aluminum gallium antimonide (Al3GaSb4) (P-43m, no. 215)
functional: DFT (PBE)
volume: 30.2 Å³/atom

intermetallic TaW (Cmmm, no. 65), (100) surface, 4.8 Å thick
functional: DFT (PBE)
remark: doubtful
density of states within about 0.2 eV of the Fermi level: 1.300 states/eV per atom

platinum, (110) surface, 12.5 Å thick
functional: r2SCAN meta-GGA
surface energy: 2.09 J/m2
observed: Pt (Fm-3m): mean surface energy 2.28 J/m² (solid at melting point)

Bi4GeSe4SnTe4, V_Te (q = 0) (site 4 of 4) in a sheet, simulation box of 28 atoms
functional: DFT (PBEsol)
work function: 5.06 eV

alpha-moly disilicide, (001) surface, 11.7 Å thick
functional: SevenNet-l3i5 (machine-learned potential)
surface energy: 1.68 J/m2

NbW2CN2 (P-6m2), neutral W-on-Nb antisite, 24-atom cell
functional: DFT (PBE)
density of states within about 0.4 eV of the Fermi level: 0.324 states/eV per atom

GePdPtSi (Pmn21, no. 31), (100) surface, 3.6 Å thick
functional: DFT-LDA
density of states within about 0.2 eV of the Fermi level: 0.564 states/eV per atom

nickel titanium chloride (NiTiCl6) (R3, no. 146)
functional: MACE-MPA-0+D3(BJ) (machine-learned potential)
shear modulus (Hill average): 9.07 GPa
Young's modulus (Hill average): 23.02 GPa
elastic constant C11: 54.20 GPa
elastic constant C12: 16.22 GPa
elastic constant C13: 2.20 GPa
elastic constant C33: 20.96 GPa

C2CrMo3N2 (P-6m2, no. 187), (11-20) surface, 4.2 Å thick
functional: DFT (PBE)
remark: doubtful: it includes the strain energy of another functional's geometry
surface energy: 2.75 J/m2

AgF6Si (P-1, no. 2), 2D sheet, 1 layer thick
functional: PBE+D3(BJ)
cleavage energy: 0.34 J/m2

ferroelectric LiNbO3 (R3c)
functional: DFT (PBEsol)
volume: 10.5 Å³/atom
observed: volume 10.62 Å³/atom (293 K, diffraction)

AuAsTe2 (P3m1), (11-20) surface, 7.0 Å film
functional: DFT (PBEsol)
computed smallest direct gap: 0.182 eV

indium gallium aluminum nitride (In2GaAlN4) (P21, no. 4), Al_i (q = 0), pure-element reservoirs, 32-atom supercell
functional: r2SCAN meta-GGA
defect formation energy: 4.80 eV

Mg4SiGe (P4/mmm), Cu substituting for Mg, 1 in 16
functional: DFT (PBE)
substitution energy: 0.96 eV

Cd5Se2Te3 (Cm, no. 8), (010) surface, 9.1 Å thick
functional: DFT-LDA
electron affinity: 4.34 eV

GeO4Si (P21/c, no. 14)
functional: HSE06@PBE
computed band gap: 4.96 eV